Relaxed structures from a DFT study of Gd on In's site in InAs (F-43m); neutral

They can include metastable forms, forms that only their symmetry keeps from distorting, and reference structures, such as a clean host or a free molecule. Many lattices were held, and may come from another functional.

A supercell with the defect (32 As, 1 Gd and 31 In atoms), relaxed in r2SCAN:
64
Lattice="0 12.2627 0 -12.2627 0 0 0 0 12.2627" pbc="T T T"
In -9.169 3.088 0.011
In -6.132 6.126 0
In -0.001 6.126 -0.001
In -3.094 9.164 0.011
In -6.132 12.257 -0.001
Gd 0 12.258 0
As -4.596 1.526 1.531
As -7.648 4.609 1.542
As -1.533 4.589 1.532
As -4.615 7.642 1.542
As -10.732 7.662 1.531
As -7.668 10.726 1.532
As -10.66 1.598 1.603
As -1.603 10.655 1.602
In -9.169 0.007 3.094
In -12.252 3.089 3.094
In -6.125 3.059 3.064
In -9.199 6.132 3.064
In -3.065 6.12 3.064
In -6.138 9.193 3.064
In -0.011 9.164 3.093
In -3.094 12.247 3.093
As -7.647 1.537 4.616
As -1.532 1.526 4.594
As -10.721 4.61 4.615
As -4.599 4.593 4.598
As -1.542 7.643 4.615
As -7.665 7.658 4.598
As -10.731 10.726 4.594
As -4.615 10.715 4.614
In -9.199 3.059 6.138
In -3.065 3.059 6.125
In -6.132 6.126 6.131
In 0 6.126 6.131
In -9.199 9.192 6.125
In -3.065 9.193 6.137
In -6.132 12.256 6.131
In -0.001 12.257 6.131
As -4.616 1.537 7.647
As -1.543 4.61 7.647
As -10.721 7.642 7.648
As -7.649 10.714 7.648
As -10.732 1.526 7.667
As -7.665 4.594 7.664
As -4.6 7.658 7.663
As -1.533 10.726 7.668
In -3.095 0.007 9.168
In -6.139 3.059 9.198
In -0.012 3.089 9.168
In -9.199 6.12 9.199
In -3.065 6.132 9.198
In -12.252 9.164 9.169
In -6.126 9.192 9.198
In -9.17 12.246 9.169
As -7.669 1.526 10.73
As -1.603 1.598 10.66
As -10.731 4.589 10.731
As -4.616 4.61 10.72
As -7.648 7.643 10.721
As -1.533 7.662 10.73
As -10.661 10.655 10.66
As -4.595 10.726 10.73
In -3.095 3.089 12.251
In -9.17 9.164 12.252

A supercell with the defect (108 As, 1 Gd and 107 In atoms), relaxed in r2SCAN:
216
Lattice="0 18.3941 0 -18.3941 0 0 0 0 18.3941" pbc="T T T"
In -12.265 0 0
In -6.128 0 0
Gd 0 0 0
In -15.296 3.098 0.013
In -9.197 3.067 0
In -6.147 6.147 0.003
In 0 6.129 0
In -15.327 9.197 0
In -9.197 9.197 0
In -3.067 9.197 0
In -12.247 12.247 0.003
In 0 12.266 0
In -9.197 15.327 0
In -3.098 15.296 0.013
As -10.729 1.532 1.532
As -4.595 1.533 1.533
As -13.769 4.625 1.54
As -7.665 4.599 1.535
As -1.533 4.595 1.533
As -16.862 7.665 1.532
As -10.723 7.671 1.538
As -4.599 7.665 1.535
As -13.795 10.729 1.535
As -7.671 10.723 1.538
As -1.532 10.729 1.532
As -16.861 13.799 1.533
As -10.729 13.795 1.535
As -4.625 13.769 1.54
As -13.799 16.861 1.533
As -7.665 16.862 1.532
As -16.789 1.605 1.606
As -1.606 16.788 1.606
In -15.296 0.013 3.098
In -9.197 0 3.067
In -18.381 3.098 3.098
In -12.256 3.067 3.067
In -6.13 3.064 3.064
In -15.327 6.138 3.067
In -9.195 6.132 3.068
In -3.064 6.13 3.064
In -12.262 9.199 3.068
In -6.131 9.196 3.068
In 0 9.197 3.067
In -15.33 12.265 3.064
In -9.199 12.263 3.068
In -3.067 12.256 3.067
In -12.264 15.33 3.064
In -6.138 15.327 3.067
In -0.013 15.296 3.098
In -3.098 18.381 3.098
As -13.769 1.539 4.625
As -7.665 1.534 4.599
As -1.533 1.533 4.595
As -16.855 4.625 4.625
As -10.728 4.601 4.601
As -4.598 4.598 4.598
As -13.793 7.666 4.601
As -7.664 7.664 4.601
As -1.535 7.665 4.599
As -16.86 10.729 4.599
As -10.73 10.73 4.601
As -4.601 10.728 4.601
As -13.796 13.796 4.598
As -7.666 13.793 4.601
As -1.54 13.769 4.625
As -16.861 16.861 4.595
As -10.729 16.859 4.599
As -4.625 16.854 4.625
In -6.147 0.003 6.147
In 0 0 6.128
In -15.327 3.067 6.138
In -9.195 3.069 6.131
In -3.064 3.064 6.13
In -12.261 6.133 6.133
In -6.13 6.131 6.13
In -0.003 6.147 6.147
In -15.325 9.199 6.131
In -9.197 9.197 6.132
In -3.068 9.196 6.131
In -18.391 12.247 6.147
In -12.263 12.264 6.13
In -6.133 12.261 6.133
In -15.33 15.33 6.13
In -9.199 15.326 6.131
In -3.067 15.327 6.138
In -12.247 18.391 6.147
As -16.862 1.532 7.665
As -10.723 1.538 7.671
As -4.599 1.534 7.665
As -13.793 4.601 7.666
As -7.664 4.601 7.664
As -1.535 4.599 7.665
As -16.856 7.671 7.671
As -10.729 7.665 7.665
As -4.601 7.664 7.664
As -13.793 10.73 7.664
As -7.665 10.729 7.665
As -1.538 10.723 7.671
As -16.86 13.795 7.665
As -10.73 13.793 7.664
As -4.601 13.793 7.666
As -13.795 16.859 7.665
As -7.671 16.856 7.671
As -1.532 16.862 7.665
In -15.327 0 9.197
In -9.197 0 9.197
In -3.067 0 9.197
In -12.262 3.069 9.199
In -6.131 3.069 9.195
In 0 3.067 9.197
In -15.325 6.132 9.199
In -9.197 6.132 9.197
In -3.068 6.132 9.195
In -12.262 9.197 9.197
In -6.132 9.197 9.197
In 0 9.197 9.197
In -15.325 12.263 9.195
In -9.197 12.262 9.197
In -3.068 12.263 9.199
In -12.262 15.326 9.195
In -6.131 15.326 9.199
In 0 15.327 9.197
As -13.795 1.534 10.729
As -7.671 1.538 10.723
As -1.532 1.532 10.73
As -16.86 4.599 10.729
As -10.73 4.601 10.73
As -4.601 4.601 10.728
As -13.793 7.664 10.73
As -7.665 7.665 10.729
As -1.538 7.671 10.723
As -16.856 10.723 10.723
As -10.729 10.729 10.729
As -4.601 10.73 10.73
As -13.793 13.793 10.728
As -7.664 13.793 10.73
As -1.535 13.795 10.729
As -16.862 16.862 10.73
As -10.723 16.856 10.723
As -4.599 16.859 10.729
In -12.247 0.003 12.247
In -18.391 6.147 12.247
In -0.003 12.247 12.247
In -6.147 18.391 12.247
In 0 0 12.265
In -15.33 3.064 12.264
In -9.199 3.069 12.262
In -3.067 3.067 12.256
In -12.263 6.131 12.263
In -6.133 6.133 12.261
In -15.325 9.196 12.262
In -9.197 9.197 12.262
In -3.068 9.199 12.262
In -12.261 12.261 12.261
In -6.13 12.264 12.263
In -15.327 15.327 12.256
In -9.195 15.326 12.262
In -3.064 15.33 12.264
As -16.861 1.533 13.799
As -10.729 1.534 13.795
As -4.625 1.539 13.769
As -13.796 4.598 13.796
As -7.666 4.601 13.793
As -1.54 4.625 13.769
As -16.86 7.665 13.795
As -10.73 7.664 13.794
As -4.601 7.666 13.793
As -13.793 10.728 13.793
As -7.664 10.73 13.794
As -1.535 10.729 13.795
As -16.855 13.769 13.769
As -10.728 13.793 13.793
As -4.598 13.796 13.796
As -13.769 16.854 13.769
As -7.665 16.859 13.795
As -1.533 16.861 13.799
In -9.197 0 15.327
In -3.098 0.013 15.296
In -12.264 3.064 15.33
In -6.138 3.067 15.327
In -0.013 3.098 15.296
In -15.33 6.13 15.33
In -9.199 6.132 15.325
In -3.067 6.138 15.327
In -12.262 9.196 15.325
In -6.131 9.199 15.325
In 0 9.197 15.327
In -15.327 12.256 15.327
In -9.195 12.263 15.325
In -3.064 12.265 15.33
In -18.381 15.296 15.296
In -12.256 15.327 15.327
In -6.13 15.33 15.33
In -15.296 18.381 15.296
As -1.606 1.605 16.789
As -16.789 16.788 16.789
As -13.799 1.533 16.861
As -7.665 1.532 16.862
As -16.861 4.595 16.861
As -10.729 4.599 16.86
As -4.625 4.625 16.855
As -13.795 7.665 16.86
As -7.671 7.671 16.856
As -1.532 7.665 16.862
As -16.862 10.729 16.862
As -10.723 10.723 16.856
As -4.599 10.729 16.86
As -13.769 13.769 16.855
As -7.665 13.795 16.86
As -1.533 13.799 16.861
As -10.729 16.862 16.862
As -4.595 16.861 16.861
In -3.098 3.098 18.381
In -12.247 6.147 18.391
In -6.147 12.247 18.391
In -15.296 15.296 18.381

A supercell with the defect (32 As, 1 Gd and 31 In atoms), relaxed in HSE06 with r2SCAN's correction to the forces for the k-mesh:
64
Lattice="0 12.2189 0 -12.2189 0 0 0 0 12.2189" pbc="T T T"
Gd 0 0.001 0
In -9.136 3.083 0.012
In -6.11 6.11 0.001
In -0.002 6.108 0
In -3.083 9.136 0.011
In -6.111 12.217 0
As -4.578 1.526 1.525
As -7.619 4.599 1.536
As -1.526 4.578 1.526
As -10.693 7.64 1.526
As -4.597 7.622 1.536
As -7.64 10.693 1.527
As -10.619 1.601 1.599
As -1.597 10.621 1.597
In -9.136 0.012 3.084
In -12.208 3.083 3.084
In -6.104 3.053 3.054
In -9.166 6.115 3.053
In -3.054 6.103 3.054
In -0.011 9.136 3.083
In -6.116 9.165 3.054
In -3.083 12.208 3.082
As -7.619 1.538 4.598
As -1.526 1.527 4.578
As -10.681 4.599 4.598
As -4.581 4.583 4.581
As -7.636 7.637 4.581
As -1.535 7.622 4.597
As -10.691 10.693 4.578
As -4.597 10.683 4.597
In -9.166 3.053 6.117
In -3.054 3.053 6.104
In -6.111 6.108 6.11
In 0 6.11 6.11
In -9.166 9.164 6.104
In -3.054 9.164 6.116
In -6.11 12.218 6.11
In -0.001 12.217 6.11
As -10.693 1.527 7.64
As -4.598 1.538 7.619
As -7.636 4.583 7.636
As -1.535 4.599 7.619
As -10.682 7.622 7.621
As -4.582 7.637 7.635
As -7.62 10.683 7.62
As -1.526 10.693 7.64
In -3.084 0.012 9.136
In -0.012 3.083 9.136
In -12.209 9.136 9.138
In -9.138 12.207 9.137
In -6.116 3.053 9.166
In -9.166 6.103 9.167
In -3.055 6.115 9.165
In -6.104 9.165 9.166
As -1.599 1.6 10.619
As -10.62 10.621 10.62
As -7.64 1.527 10.692
As -10.692 4.579 10.692
As -4.598 4.599 10.681
As -7.62 7.622 10.683
As -1.526 7.64 10.692
As -4.578 10.693 10.691
In -3.085 3.083 12.208
In -9.138 9.136 12.21

A supercell with the defect (32 As, 1 Gd and 31 In atoms), relaxed in PBEsol with r2SCAN's correction to the forces for the k-mesh:
64
Lattice="0 12.2452 0 -12.2452 0 0 0 0 12.2452" pbc="T T T"
In -6.123 -0.001 0.001
Gd -0.001 -0.001 0.001
In -9.158 3.087 0.012
In -6.123 6.122 0.001
In -0.001 6.122 0.001
In -3.089 9.157 0.012
As -4.587 1.53 1.529
As -7.637 4.608 1.54
As -1.529 4.588 1.529
As -4.607 7.638 1.54
As -10.715 7.658 1.529
As -7.657 10.717 1.529
As -10.649 1.596 1.595
As -1.595 10.651 1.595
In -9.158 0.011 3.089
In -12.235 3.087 3.089
In -6.117 3.059 3.06
In -9.186 6.129 3.06
In -3.06 6.115 3.06
In -6.13 9.185 3.06
In -0.012 9.157 3.089
In -3.089 12.234 3.089
As -7.637 1.541 4.607
As -1.529 1.53 4.587
As -10.705 4.608 4.607
As -4.592 4.593 4.592
As -1.54 7.638 4.607
As -7.653 7.654 4.592
As -10.715 10.717 4.587
As -4.607 10.706 4.607
In -6.123 -0.001 6.123
In -0.001 -0.001 6.123
In -9.186 3.059 6.13
In -3.06 3.059 6.117
In -6.123 6.122 6.123
In -0.001 6.122 6.123
In -9.186 9.185 6.117
In -3.06 9.185 6.13
As -4.607 1.541 7.637
As -1.54 4.608 7.637
As -10.705 7.638 7.637
As -7.637 10.706 7.637
As -10.715 1.53 7.657
As -7.653 4.593 7.653
As -4.592 7.654 7.653
As -1.529 10.717 7.657
In -3.089 0.011 9.158
In -6.13 3.059 9.186
In -0.012 3.087 9.158
In -9.186 6.115 9.186
In -3.06 6.129 9.186
In -12.235 9.157 9.158
In -6.117 9.185 9.186
In -9.158 12.234 9.158
As -1.595 1.596 10.649
As -10.649 10.651 10.649
As -7.657 1.53 10.715
As -10.715 4.588 10.715
As -4.607 4.608 10.705
As -7.637 7.638 10.705
As -1.529 7.658 10.715
As -4.587 10.717 10.715
In -3.089 3.087 12.235
In -9.158 9.157 12.235
